First-principles data

crystal  space group  case  theory  remark  result  measured
RbCoO2 (rubidium cobalt oxide)  Pnma, #62  -  r2SCAN+U  -  net magnetic moment 0.00 μB per atom  -
Sr3Ni2O6 (strontium nickel oxide)  C2/m, #12  -  r2SCAN+U  -  density 5.44 g/cm³; energy above competing phases 49 meV/atom; states at Fermi level 0.15 per eV per atom  -
SnBr2  P21/m  -  r2SCAN+rVV10  -  net magnetic moment 0.00 μB per atom  -
Mn4NiSb5 (manganese nickel antimonide)  P-6m2, #187  -  r²SCAN  -  largest atomic moment 3.88 μB; magnetisation 0.85 T; size of the spin polarisation at Fermi level 0.0 %; lead of parallel spins over the best other order 5 meV per magnetic atom  -
LiPO3  Cc  -  r²SCAN  -  volume 13.8 Å³ per atom  LiPO3 (P21/c): volume = 11.91 Å³/atom (diffraction)
beryllium oxide  Fm-3m, #225  -  r²SCAN  -  volume 5.9 Å³ per atom  BeO (P63mc): volume = 6.90 Å³/atom (diffraction)
VP2O7  P21, #4  -  r2SCAN+rVV10  the magnetic order is undecided  net magnetic moment 0.10 μB per atom  -
BaAg2O4 (barium silver oxide)  I41/a, #88  -  r²SCAN  -  calculated least direct gap 1.39 eV  -
Cs2PdP2 (cesium palladium phosphide)  Cmcm, #63  -  r2SCAN+rVV10  -  volume 31.1 Å³ per atom  -
demicheleite-(Br) (bismuth sulfobromide)  Pnma, #62  -  HSE06 with spin-orbit coupling  -  calculated band gap 2.05 eV  band gap = 1.88 eV (SbSI type)
copper niobium sulfide  I222, #23  -  HSE06  -  calculated band gap 2.20 eV  -
CsTl4F5 (cesium thallium fluoride)  I-4, #82  -  an optimally tuned hybrid (PBE-based, with a spin-orbit correction)  -  calculated excess of the least direct gap over the band gap, by the optimally tuned hybrid 0.15 eV  -
LuIn  Pm-3m  -  r²SCAN  -  volume 24.7 Å³ per atom  -
TlGd3O6 (thallium gadolinium oxide)  C2/m, #12  U: 5, valence: 3  r2SCAN+U, with Gd³⁺ and U = 5 eV  -  position of the highest filled 4f level by r2SCAN+U -4.8 eV; position of the lowest empty 4f level by r2SCAN+U 6.9 eV  -
Tl2Mn(PO4)2(OH)2  P21/c, #14  -  r2SCAN+U  the magnetic order is undecided  largest atomic moment 4.25 μB; magnetisation 0.00 T; lead of parallel spins over the best other order -1 meV per magnetic atom  -
K2Ca2OTe2  I4/mmm, #139  -  r2SCAN+rVV10  -  volume 28.5 Å³ per atom  -
Sc2O2(SO4)  C222, #21  -  PBE0  -  formation energy -2.65 eV per atom  -
Hf2Ti2Ag3 intermetallic  I4/mmm, #139  spin-restricted  r²SCAN  -  shear modulus 51 GPa; Young's modulus 135 GPa  -
Li2CeN2 (lithium cerium nitride)  P-3m1, #164  -  PBE  -  formation energy -0.96 eV per atom  -
Pd5CdSe  P4/mmm  -  r²SCAN  -  shear modulus 46 GPa; Young's modulus 126 GPa  -
half-Heusler ErNiSb  F-43m  -  PBE  -  density 9.17 g/cm³; energy above competing phases -139 meV/atom  -
tungsten monoboride  Pnma, #62  -  PBE  -  calculated band gap 0.00 eV  WB (β, orthorhombic Bf CrB-type, Cmcm): band gap = 0 eV (metallic, no gap)
Na2Hg3F12 (sodium mercury fluoride)  C2/m, #12  -  r²SCAN  -  volume 15.2 Å³ per atom  -
PtAu intermetallic  P3m1, #156  -  r²SCAN  -  density 19.89 g/cm³; energy above competing phases 20 meV/atom; cohesive energy 4.53 eV/atom; states at Fermi level 0.97 per eV per atom  -